{"formula": "BaTiS3", "sg": "P63/mmc", "xc": "DFT (r2SCAN)", "volume [Å^3/atom]": 23.0}
{"formula": "Ge₂H₃I₂Cl", "sg": "P1", "xc": "rev-vdW-DF2", "volume [Å^3/atom]": 24.5}
{"formula": "KAuTe", "sg": "P6₃/mmc", "experiment": "volume 30.36 Å³/atom (diffraction)", "xc": "hybrid DFT (HSE06)", "volume [Å^3/atom]": 31.9}
{"formula": "Y₂Ni₂Sn", "sg": "P4/mbm", "case": "spin-unpolarized", "xc": "DFT (r2SCAN)", "volume [Å^3/atom]": 19.8}
{"formula": "orpiment (As₂S₃)", "sg": "P2₁/c", "experiment": "volume 23.38 Å³/atom (diffraction)", "xc": "r2SCAN+rVV10", "volume [Å^3/atom]": 23.6}
{"formula": "BPS3", "sg": "P213", "xc": "r2SCAN+rVV10", "volume [Å^3/atom]": 26.5}
{"formula": "CaCoO₃", "sg": "P2₁/c", "xc": "r2SCAN+U", "volume [Å^3/atom]": 10.7}
{"formula": "RaBa₂Lu₂UO₉", "sg": "P6₃/mmc", "xc": "DFT (r2SCAN)", "volume [Å^3/atom]": 16.7}
{"formula": "Yb₃CdIn₂", "sg": "P3̄m1", "xc": "DFT (r2SCAN)", "volume [Å^3/atom]": 26.7}
{"formula": "CeZrAs₄", "sg": "P4mm", "xc": "DFT (r2SCAN)", "volume [Å^3/atom]": 21.1}
{"formula": "Y₃Mg₃MnGe₂", "sg": "P6̄2m", "xc": "DFT (PBE)", "volume [Å^3/atom]": 22.2}
{"formula": "YPb₃", "sg": "Pm3̄m", "experiment": "volume 28.05 Å³/atom (diffraction)", "xc": "DFT (r2SCAN)", "volume [Å^3/atom]": 28.7}
{"formula": "KVO₃", "sg": "Pbcm", "experiment": "volume 15.87 Å³/atom (diffraction)", "xc": "r2SCAN+U", "volume [Å^3/atom]": 15.7}
{"formula": "K₂Cu₂ZrTe₄", "sg": "P4₂/nnm", "xc": "DFT (r2SCAN)", "volume [Å^3/atom]": 30.9}
{"formula": "Heusler Ru₂NbGa", "sg": "Fm3̄m", "xc": "DFT (PBE)", "volume [Å^3/atom]": 14.9}
{"formula": "KCu₃Te₂", "sg": "C2/m", "experiment": "volume 23.66 Å³/atom (diffraction)", "xc": "r2SCAN+rVV10", "volume [Å^3/atom]": 22.7}
{"formula": "Pb₂Ni₅O₁₂", "sg": "P2/m", "xc": "r2SCAN+rVV10", "volume [Å^3/atom]": 13.2}
{"formula": "LiH2(BH4)", "sg": "I41md", "xc": "hybrid DFT (HSE06)", "volume [Å^3/atom]": 8.5}
{"formula": "Cs₂MgSnTe₄", "sg": "I4̄2m", "xc": "r2SCAN+rVV10", "volume [Å^3/atom]": 38.7}
{"formula": "ScSCl", "sg": "Pmmn", "xc": "r2SCAN+rVV10", "volume [Å^3/atom]": 23.0}
{"formula": "CaZrO₃", "sg": "R3c", "experiment": "CaZrO3 (Pm-3m): volume 12.99 Å³/atom (diffraction)", "xc": "DFT (r2SCAN)", "volume [Å^3/atom]": 13.2}
{"formula": "Mn(HCO₃)₂", "sg": "P2₁/c", "xc": "r2SCAN+U+rVV10", "volume [Å^3/atom]": 9.6}
{"formula": "LiAlSe₂", "sg": "Pmc2₁", "xc": "hybrid DFT (HSE06)", "volume [Å^3/atom]": 23.1}
{"formula": "TlCdO2Cl", "sg": "Pmmn", "xc": "rev-vdW-DF2", "volume [Å^3/atom]": 19.3}
{"formula": "W₂Ru₅SnB₂", "sg": "P4/mbm", "xc": "DFT (PBE)", "volume [Å^3/atom]": 13.2}
{"formula": "Na2Mn5Sb4", "sg": "R-3m", "xc": "DFT (r2SCAN)", "volume [Å^3/atom]": 24.8}
{"formula": "KAlF4", "sg": "P4/mmm", "experiment": "KAlF4 (P4/mbm): volume 13.04 Å³/atom (diffraction)", "xc": "DFT (r2SCAN)", "volume [Å^3/atom]": 13.5}
{"formula": "RbBaSb", "sg": "F-43m", "xc": "r2SCAN+rVV10", "volume [Å^3/atom]": 48.4}
{"formula": "Mn₂B", "sg": "I4/mcm", "case": "spin-unpolarized", "experiment": "Mn2B (I4/mcm): volume 9.29 Å³/atom (diffraction)", "xc": "DFT (PBE)", "volume [Å^3/atom]": 8.8}
{"formula": "NaGeOsO5", "sg": "C2/c", "xc": "r2SCAN+rVV10", "volume [Å^3/atom]": 11.9}
{"formula": "Li₂NiSn₂", "sg": "I4₁/amd", "xc": "DFT (r2SCAN)", "volume [Å^3/atom]": 18.0}
{"formula": "Mn₆FeGe₂", "sg": "P4₂/mnm", "xc": "DFT (r2SCAN)", "volume [Å^3/atom]": 13.7}